V4O5F7 (P1) | Boltzmann equation in the hybrid HSE06 | wave-like tunneling fraction of κL at room temperature from the Boltzmann transport equation with HSE06 14.91 % | mean fractional phonon linewidth ⟨Γ/ω⟩ at room temperature from HSE06 2.4 %
Sc₂GeTe₄ (C2/m) | Boltzmann equation in the hybrid HSE06 | wave-like tunneling fraction of κL at room temperature from the Boltzmann transport equation with HSE06 21.73 % | ratio of maximum to minimum directional lattice thermal conductivity at room temperature from the Boltzmann transport equation with HSE06 1.33 | lattice thermal conductivity along the least conductive direction at room temperature (BTE, HSE06) 0.79 W/mK | average fractional linewidth Γ/ω at room temperature from the HSE06 phonon BTE 6.48 % | average lattice thermal conductivity at room temperature (HSE06) 0.895 W/mK
CaMg2Bi2 (P-3m1) | Boltzmann equation in the hybrid HSE06 | wave-like tunneling fraction of κL at room temperature from the Boltzmann transport equation with HSE06 1.24 % | κ_lat anisotropy (most conductive over least conductive direction) at room temperature in HSE06 1.06 | κL along the lowest-κL direction (HSE06, 300 K) 4.34 W/mK | mean fractional phonon linewidth ⟨Γ/ω⟩ at room temperature from HSE06 1.6 % | direction-averaged lattice thermal conductivity κ_lat at room temperature from the HSE06 phonon BTE 4.42 W/mK; vs measured: thermal conductivity = 2.9 W/(m K) (polycrystal, 302 K, less the electrons' part)
SrLaMgRuO6 (Pc) | Boltzmann equation in the hybrid HSE06 | wave-like tunneling fraction of κL at room temperature from the Boltzmann transport equation with HSE06 12.45 % | mean fractional phonon linewidth ⟨Γ/ω⟩ at room temperature from HSE06 2.7 %
MgCdTe₂ (P4̄m2) | Boltzmann equation in the hybrid HSE06 | wave-like tunneling fraction of κL at room temperature from the Boltzmann transport equation with HSE06 0.65 % | ratio of maximum to minimum directional lattice thermal conductivity at room temperature from the Boltzmann transport equation with HSE06 1.17 | lattice thermal conductivity along the least conductive direction at room temperature (BTE, HSE06) 5.69 W/mK | average fractional linewidth Γ/ω at room temperature from the HSE06 phonon BTE 1.10 % | average lattice thermal conductivity at room temperature (HSE06) 6.35 W/mK
Sc₂GeSe (R3̄m) | Boltzmann equation in the hybrid HSE06 | wave-like tunneling fraction of κL at room temperature from the Boltzmann transport equation with HSE06 1.06 % | average fractional linewidth Γ/ω at room temperature from the HSE06 phonon BTE 0.72 %
In2GeTe (I-42d) | Boltzmann equation in the hybrid HSE06 | wave-like tunneling fraction of κL at room temperature from the Boltzmann transport equation with HSE06 1.70 % | average fractional linewidth Γ/ω at room temperature from the HSE06 phonon BTE 0.98 %
Li₂InAlTe₄ (I4̄) | Boltzmann equation in the hybrid HSE06 | wave-like tunneling fraction of κL at room temperature from the Boltzmann transport equation with HSE06 1.01 % | ratio of maximum to minimum directional lattice thermal conductivity at room temperature from the Boltzmann transport equation with HSE06 1.40 | lattice thermal conductivity along the least conductive direction at room temperature (BTE, HSE06) 4.64 W/mK | average fractional linewidth Γ/ω at room temperature from the HSE06 phonon BTE 1.28 % | average lattice thermal conductivity at room temperature (HSE06) 5.25 W/mK
iridarsenite (iridium diarsenide) (P2₁/c) | Boltzmann equation in the hybrid HSE06 | wave-like tunneling fraction of κL at room temperature from the Boltzmann transport equation with HSE06 0.21 % | ratio of maximum to minimum directional lattice thermal conductivity at room temperature from the Boltzmann transport equation with HSE06 1.14 | lattice thermal conductivity along the least conductive direction at room temperature (BTE, HSE06) 34.78 W/mK | mean fractional phonon linewidth ⟨Γ/ω⟩ at room temperature from HSE06 0.2 % | average lattice thermal conductivity at room temperature (HSE06) 37.79 W/mK
BaY2O4 (Pnma) | Boltzmann equation in the hybrid HSE06 | wave-like tunneling fraction of κL at room temperature from the Boltzmann transport equation with HSE06 8.00 % | ratio of maximum to minimum directional lattice thermal conductivity at room temperature from the Boltzmann transport equation with HSE06 2.65 | lattice thermal conductivity along the least conductive direction at room temperature (BTE, HSE06) 3.07 W/mK | average fractional linewidth Γ/ω at room temperature from the HSE06 phonon BTE 2.30 % | direction-averaged lattice thermal conductivity κ_lat at room temperature from the HSE06 phonon BTE 4.96 W/mK | directionally averaged HSE06 κL at room temperature with 20 nm grains 2.43 W/mK; vs measured: thermal conductivity = 3.1 W/(m K) (orthorhombic, 298 K)
LiYSiO₄ (P2₁/c) | Boltzmann equation in the hybrid HSE06 | wave-like tunneling fraction of κL at room temperature from the Boltzmann transport equation with HSE06 7.00 % | κ_lat anisotropy (most conductive over least conductive direction) at room temperature in HSE06 1.49 | κL along the lowest-κL direction (HSE06, 300 K) 5.21 W/mK | mean fractional phonon linewidth ⟨Γ/ω⟩ at room temperature from HSE06 1.8 % | direction-averaged lattice thermal conductivity κ_lat at room temperature from the HSE06 phonon BTE 6.50 W/mK
Ca₆HfO₈ (Fm3̄m) | Boltzmann equation in the hybrid HSE06 | wave-like tunneling fraction of κL at room temperature from the Boltzmann transport equation with HSE06 5.41 % | ratio of maximum to minimum directional lattice thermal conductivity at room temperature from the Boltzmann transport equation with HSE06 1.00 | lattice thermal conductivity along the least conductive direction at room temperature (BTE, HSE06) 6.86 W/mK | mean fractional phonon linewidth ⟨Γ/ω⟩ at room temperature from HSE06 1.9 % | average lattice thermal conductivity at room temperature (HSE06) 6.86 W/mK
Sr₂NiUO₆ (P2₁/c) | Boltzmann equation in the hybrid HSE06 | wave-like tunneling fraction of κL at room temperature from the Boltzmann transport equation with HSE06 14.88 % | mean fractional phonon linewidth ⟨Γ/ω⟩ at room temperature from HSE06 3.4 %
Hf(CN2)2 (Pbcn) | Boltzmann equation in the hybrid HSE06 | wave-like tunneling fraction of κL at room temperature from the Boltzmann transport equation with HSE06 16.06 % | ratio of maximum to minimum directional lattice thermal conductivity at room temperature from the Boltzmann transport equation with HSE06 1.65 | lattice thermal conductivity along the least conductive direction at room temperature (BTE, HSE06) 1.74 W/mK | average fractional linewidth Γ/ω at room temperature from the HSE06 phonon BTE 3.46 % | average lattice thermal conductivity at room temperature (HSE06) 2.18 W/mK
Li₂CdSnS₄ (I4̄) | Boltzmann equation in the hybrid HSE06 | wave-like tunneling fraction of κL at room temperature from the Boltzmann transport equation with HSE06 1.47 % | ratio of maximum to minimum directional lattice thermal conductivity at room temperature from the Boltzmann transport equation with HSE06 1.27 | lattice thermal conductivity along the least conductive direction at room temperature (BTE, HSE06) 5.35 W/mK | average fractional linewidth Γ/ω at room temperature from the HSE06 phonon BTE 1.41 % | average lattice thermal conductivity at room temperature (HSE06) 5.8 W/mK
Sr₂ZnO₃ (C2/c) | Boltzmann equation in the hybrid HSE06 | wave-like tunneling fraction of κL at room temperature from the Boltzmann transport equation with HSE06 27.08 % | κ_lat anisotropy (most conductive over least conductive direction) at room temperature in HSE06 1.35 | κL along the lowest-κL direction (HSE06, 300 K) 1.60 W/mK | mean fractional phonon linewidth ⟨Γ/ω⟩ at room temperature from HSE06 4.8 % | direction-averaged lattice thermal conductivity κ_lat at room temperature from the HSE06 phonon BTE 1.93 W/mK
stishovite (silica) | Boltzmann equation in the hybrid HSE06 | wave-like tunneling fraction of κL at room temperature from the Boltzmann transport equation with HSE06 0.46 % | ratio of maximum to minimum directional lattice thermal conductivity at room temperature from the Boltzmann transport equation with HSE06 1.85 | lattice thermal conductivity along the least conductive direction at room temperature (BTE, HSE06) 67.80 W/mK | mean fractional phonon linewidth ⟨Γ/ω⟩ at room temperature from HSE06 0.5 % | average lattice thermal conductivity at room temperature (HSE06) 87.1 W/mK; vs measured: thermal conductivity = 80 W/(m K) (single crystal, 295 K, time-domain thermoreflectance)
Zn2GeSiN4 (Pmn21) | Boltzmann equation in the hybrid HSE06 | wave-like tunneling fraction of κL at room temperature from the Boltzmann transport equation with HSE06 0.32 % | ratio of maximum to minimum directional lattice thermal conductivity at room temperature from the Boltzmann transport equation with HSE06 1.25 | lattice thermal conductivity along the least conductive direction at room temperature (BTE, HSE06) 51.49 W/mK | average fractional linewidth Γ/ω at room temperature from the HSE06 phonon BTE 0.56 % | average lattice thermal conductivity at room temperature (HSE06) 59.7 W/mK
Na2Lu2B2TeO10 (P21/c) | Boltzmann equation in the hybrid HSE06 | wave-like tunneling fraction of κL at room temperature from the Boltzmann transport equation with HSE06 11.05 % | ratio of maximum to minimum directional lattice thermal conductivity at room temperature from the Boltzmann transport equation with HSE06 1.63 | lattice thermal conductivity along the least conductive direction at room temperature (BTE, HSE06) 2.59 W/mK | average fractional linewidth Γ/ω at room temperature from the HSE06 phonon BTE 2.52 % | average lattice thermal conductivity at room temperature (HSE06) 3.19 W/mK
Ag3SnP7 (P21/m) | Boltzmann equation in the hybrid HSE06 | wave-like tunneling fraction of κL at room temperature from the Boltzmann transport equation with HSE06 3.91 % | κ_lat anisotropy (most conductive over least conductive direction) at room temperature in HSE06 1.23 | κL along the lowest-κL direction (HSE06, 300 K) 2.49 W/mK | mean fractional phonon linewidth ⟨Γ/ω⟩ at room temperature from HSE06 1.5 % | direction-averaged lattice thermal conductivity κ_lat at room temperature from the HSE06 phonon BTE 2.71 W/mK; vs measured: thermal conductivity = 1.5 W/(m K) (polycrystal, 295 K, less the electrons' part, lattice part of the measured thermal conductivity)
europium orthosilicate (P2₁/c) | Boltzmann equation in the hybrid HSE06 | wave-like tunneling fraction of κL at room temperature from the Boltzmann transport equation with HSE06 23.43 % | mean fractional phonon linewidth ⟨Γ/ω⟩ at room temperature from HSE06 4.1 %
Sc₄Hf₃O₁₂ (P1̄) | Boltzmann equation in the hybrid HSE06 | wave-like tunneling fraction of κL at room temperature from the Boltzmann transport equation with HSE06 25.93 % | κ_lat anisotropy (most conductive over least conductive direction) at room temperature in HSE06 1.33 | κL along the lowest-κL direction (HSE06, 300 K) 2.60 W/mK | mean fractional phonon linewidth ⟨Γ/ω⟩ at room temperature from HSE06 3.4 % | direction-averaged lattice thermal conductivity κ_lat at room temperature from the HSE06 phonon BTE 2.97 W/mK
InNbO4 (P2/c) | Boltzmann equation in the hybrid HSE06 | wave-like tunneling fraction of κL at room temperature from the Boltzmann transport equation with HSE06 4.33 % | ratio of maximum to minimum directional lattice thermal conductivity at room temperature from the Boltzmann transport equation with HSE06 1.84 | lattice thermal conductivity along the least conductive direction at room temperature (BTE, HSE06) 6.38 W/mK | average fractional linewidth Γ/ω at room temperature from the HSE06 phonon BTE 1.80 % | average lattice thermal conductivity at room temperature (HSE06) 9.18 W/mK
ZnInON (Pca2₁) | Boltzmann equation in the hybrid HSE06 | wave-like tunneling fraction of κL at room temperature from the Boltzmann transport equation with HSE06 1.00 % | ratio of maximum to minimum directional lattice thermal conductivity at room temperature from the Boltzmann transport equation with HSE06 1.19 | lattice thermal conductivity along the least conductive direction at room temperature (BTE, HSE06) 25.03 W/mK | average fractional linewidth Γ/ω at room temperature from the HSE06 phonon BTE 0.89 % | direction-averaged lattice thermal conductivity κ_lat at room temperature from the HSE06 phonon BTE 27.32 W/mK | directionally averaged HSE06 κL at room temperature with 20 nm grains 5.86 W/mK